Simulation summary

Mo1 Si4 Ta1 Ti2 [No. 25]
functional: SevenNet-l3i5 (machine-learned potential)
lowest optical phonon at the zone centre (negative if imaginary): 66.96 cm⁻¹

Mn1 O9 P3 Rb1 [No. 146]
functional: PBE+U
largest spin moment on one atom: 4.660 μB

Ge3 Pd8 Si5 [No. 8]
functional: r2SCAN
density of states within about 0.4 eV of the Fermi level: 0.251 states/eV per atom

Ag3 Au1 Cu2 Sn2 [No. 6], ε_biax = -1.5% in the (010) plane
functional: PBEsol
remark: doubtful
energy relative to the unstrained cell: 2.257 meV/atom

Mg6 N2 P1 Sb1 [No. 123], -2.4% strain applied along the [110] axis
functional: PBEsol
volume: 15.1 Å³ per atom

TiZn [R-3m]
functional: PW91
remark: doubtful: it includes the strain energy of another functional's geometry
energy relative to the CsCl type structure: 151.4 meV/atom

I1 N1 Zn2 [No. 156]
functional: vdW-DF-cx
volume: 19.8 Å³ per atom

KBiNb2O6 [P4/mmm]
functional: PBE
density of states within about 0.2 eV of the Fermi level: 0.431 states/eV per atom

trirutile MgTa2O6
functional: PBE
lattice constant a: 4.774 Å
lattice constant c: 9.253 Å
density: 7.594 g/cm³
mean distance to the nearest neighbour: 2.005 Å
experimental value: a = 4.719, c = 9.2 Å (diffraction)

C1 Ge1 O4 [No. 216]
functional: MACE-MPA-0 (machine-learned potential)
formation energy: -1.11 eV per atom

Al1 N2 Y1 [No. 123]
functional: PBEsol
volume: 11.9 Å³ per atom

tetragonal WSi2 [No. 139], -2% strain applied along the [001] axis
functional: PBEsol
lattice constant a: 3.216 Å
lattice constant c: 7.664 Å
density: 10.06 g/cm³
mean distance to the nearest neighbour: 2.548 Å
shortest distance from Si to its first shell of neighbours: 2.541 Å
longest distance from Si to its first shell of neighbours: 2.615 Å
experimental value: unstrained WSi2 (C11b, I4/mmm): density 9870 kg/m³; unstrained WSi2 (tetragonal MoSi2-type, I4/mmm): a = 3.214, c = 7.831 Å (powder X-ray diffraction)

Cd2Zn6SeS5Te2 [Cmm2], +1% biaxial strain in the (001) plane
functional: PET-OMAD-S (machine-learned potential)
volume: 23.2 Å³ per atom

ScIn3O6 [R3], +2% uniaxial strain along [11-20]
functional: LDA
mean transverse strain: -0.710 %

Cu3Au-type MnPt3, under an applied pressure of 6 GPa
functional: r2SCAN
net magnetic moment: 1.15 μB per atom
experimental value: MnPt3 (Pm-3m) at ambient pressure: saturation moment per atom 1.01 μB

Ge1 Si3 [No. 11], under an applied pressure of 3 GPa
functional: r2SCAN
calculated band gap: 0.44 eV

Mo1 S8 W3 [No. 25]
functional: LDA
calculated band gap: 0.74 eV
experimental value: Mo0.25W0.75S2 (alloy, P63/mmc): band gap 2.27 eV (1 layer, 300 K, scanning tunnelling spectroscopy)

CsCl-type MgLi
functional: PBE
volume: 20.1 Å³ per atom

Al3 In1 N4 [No. 156], ε_biax = -2% in the (0001) plane
functional: PBEsol
volume: 11.3 Å³ per atom

Al2 Bi1 O6 Ti1 [No. 146]
functional: PBEsol
density: 6.519 g/cm³
mean distance to the nearest neighbour: 1.952 Å
lattice constant a: 5.191 Å
lattice constant c: 13.32 Å
mean distance from the Ti site to its 6 nearest neighbours: 2.079 Å

Ge1 Si1 [No. 194]
functional: PET-MAD-S 1.6 (machine-learned potential)
energy relative to the C2/m structure: 490.7 meV/atom

Eu1 Sr1 [No. 65], [010]–[001] shear strain: +4.5%
functional: PBEsol
mean distance to the nearest neighbour: 3.877 Å
shortest distance from Sr to its first shell of neighbours: 3.877 Å
longest distance from Sr to its first shell of neighbours: 3.884 Å

Al1 O5 Sc1 Zr1 [No. 38], under an applied pressure of 6 GPa
functional: WC
mean electron effective mass: 1.88 electron masses

Ca1 In10 Rh2 Zr1 [No. 47], -1.2% strain applied along the [001] axis
functional: optB88-vdW
calculated band gap: 0.00 eV

Ga1 In1 N2 [No. 156], -1.5% strain applied along the [1-100] axis
functional: PBE
mean transverse strain: 0.399 %

Mo3 S8 Ta1 [No. 187]
functional: GFN1-xTB (tight binding)
remark: doubtful: it relaxed to a cell whose proportions differ from the given one's by over 8%
volume: 17.6 Å³ per atom

Bi3 La1 [No. 221]
functional: r2SCAN
volume: 31.4 Å³ per atom

Ca4 Hf1 O6 [No. 167]
functional: PBE
volume: 14.0 Å³ per atom

SnGe3S4 [Pm], +1% uniaxial strain along [100]
functional: PBEsol
longest distance from Ge to its first shell of neighbours: 3.024 Å
mean transverse strain: -0.235 %

S8 Ta1 Ti2 V1 [No. 35], under biaxial strain of +1.5% in the (100) plane, other dimensions fixed
functional: PBEsol
density of states within about 0.4 eV of the Fermi level: 0.472 states/eV per atom
spin polarisation near the Fermi level: 36.15 %
largest spin moment on one atom: 1.038 μB
energy relative to the unstrained cell: 5.561 meV/atom
mean in-plane stress, positive in tension: 3.228 GPa

Ge1 Sn1 [No. 156], ε_biax = +2% in the (0001) plane
functional: r2SCAN
strain normal to the (0001) plane: -0.723 %

As2 In7 P5 [No. 160], ε_biax = +1.5% in the (0001) plane
functional: PBE
energy relative to the unstrained cell: 4.417 meV/atom
mean in-plane stress, positive in tension: 1.706 GPa